Simulation summary

Task: estimate the BEEF-vdW result for orthorhombic TiVGe (titanium vanadium germanide) (Pmmn) (remark: doubtful: it includes the strain energy of another functional's geometry).
Answer: formation energy -0.5 eV per atom

Task: estimate the PBEsol result for tetragonal Ti-Pt-In compound TiPt2In (P4/mmm).
Answer: resistivity times mean free path, ρλ (in the basal plane) 12.26 10⁻¹⁶ Ω m² and resistivity times mean free path, ρλ (along c) 14.72 10⁻¹⁶ Ω m²

Q: What does r2SCAN give for cubic Sc-Nb-Ru-Fe compound ScNbRuFe (F-43m)?
A: The formation energy is -0.3 eV per atom.

Task: estimate the PBEsol result for hexagonal La3CoAl3Si2 (lanthanum cobalt aluminum silicide) (P-62m).
Answer: volume 21 Å³ per atom

Q: What does MACE-MPA-0 (machine-learned potential) give for tetragonal Ba-Mn-Sn compound BaMn2Sn2 (I4/mmm)?
A: The lowest optical phonon at the zone centre (negative if imaginary) is 31.13 cm⁻¹.

Task: estimate the PBEsol result for Gd3CuO6 (P-1).
Answer: mean electron effective mass 2.46 electron masses

Task: estimate the mBJ result for monoclinic Al1 Cd1 N3 Si1 (P21).
Answer: calculated band gap 3.1 eV

Task: estimate the r2SCAN result for tetragonal S1 Se2 Sn4 Te1 (P4/mmm).
Answer: formation energy -0.3 eV per atom

Q: What does HSE06 give for tetragonal BaLaCuO4 (barium lanthanum copper oxide) (I4mm) (+1% equibiaxial strain in (001)) (remark: doubtful: it relaxed to a cell whose proportions differ from the given one's by over 8%)?
A: The volume is 14 Å³ per atom.

Task: estimate the DD-r2SCANH+SOC result for BaSn3O4 (P-62c).
Answer: calculated band gap 3.2 eV

Q: What does PBEsol give for monoclinic Cd1 Na2 S3 Si1 Te1 (Cm) (remark: without LO-TO splitting)?
A: The highest zone-center phonon frequency is 533 cm⁻¹.

Q: What does HSE06 give for monoclinic Pb1 Se3 Te2 Zn4 (Cm) (remark: without LO-TO splitting)?
A: The highest zone-center phonon frequency is 217 cm⁻¹.

Task: estimate the vdW-DF2 result for trigonal Mo-Zn compound Mo2Zn (P-3m1).
Answer: formation energy 0.1 eV per atom

Task: estimate the r2SCAN+rVV10 result for orthorhombic Cl2 O2 W1 (Pmc21) (-2% equibiaxial strain in (100)).
Answer: calculated smallest direct gap 2.135 eV
Experimentally, unstrained Cl2 O2 W1 (Cc) has a band gap of 2.8 eV (UV-vis diffuse reflectance).

Task: estimate the HSE12s result for monoclinic Al4 Ga1 In1 N4 P2 (Cm).
Answer: density of states within about 0.4 eV of the Fermi level 0.039 states/eV per atom and energy of mixing from InAl2N2P and GaAl2N2P in the P3m1 structure -1.179 meV/atom

Q: What does r2SCAN+D3(BJ) give for As4Se3SCl4 (Cm)?
A: The density is 3.945 g/cm³, the mean distance to the nearest neighbour is 2.444 Å, the lattice constant a is 12.32 Å, the lattice constant b is 7.497 Å, the lattice constant c is 8.910 Å and the β of the conventional cell is 133.4 °.

Task: estimate the r2SCAN result for Sr3CaPt4Ga2 (C2).
Answer: density 8.797 g/cm³, mean distance to the nearest neighbour 2.789 Å, lattice constant a 7.162 Å, lattice constant b 9.397 Å, lattice constant c 7.161 Å and β of the conventional cell 106.7 °

Task: estimate the r2SCAN result for rhombohedral SrAg6F8 (strontium silver fluoride) (R-3) (+1.5% [1-100] uniaxial strain) (remark: without LO-TO splitting).
Answer: highest zone-center phonon frequency 367 cm⁻¹

Task: estimate the PBEsol result for orthorhombic Mg-Pt-Zn compound Mg2Pt3Zn3 (Amm2).
Answer: resistivity at 300 K 7 μΩ cm

Task: estimate the r2SCAN result for tetragonal W-Fe-Ni compound WFe2Ni (P4/mmm) (under 2.5 GPa).
Answer: density of states within about 0.2 eV of the Fermi level 0.497 states/eV per atom, mean Fermi velocity 3.747 10⁵ m/s, spin polarisation near the Fermi level -46.14 % and largest spin moment on one atom 1.688 μB

Task: estimate the r2SCAN+rVV10 result for monoclinic PbTi2O5 (lead titanium oxide) (C2) (remark: doubtful).
Answer: mean electron effective mass 1.91 electron masses

Task: estimate the HSE06 result for monoclinic Cd1 Mg2 O2 S1 (Cm) (remark: doubtful: it includes the strain energy of another functional's geometry).
Answer: energy of mixing from CdMg2O3 and CdMg2S3 in the P3m1 structure 67.51 meV/atom

Q: What does r2SCAN+D3(BJ) give for orthorhombic Ba4BiTaO8 (barium bismuth tantalum oxide) (Cmmm)?
A: The formation energy is -2.8 eV per atom.

Task: estimate the optPBE-vdW result for Sc4Ag4AlGa3 (Imm2).
Answer: density of states within about 0.4 eV of the Fermi level 0.688 states/eV per atom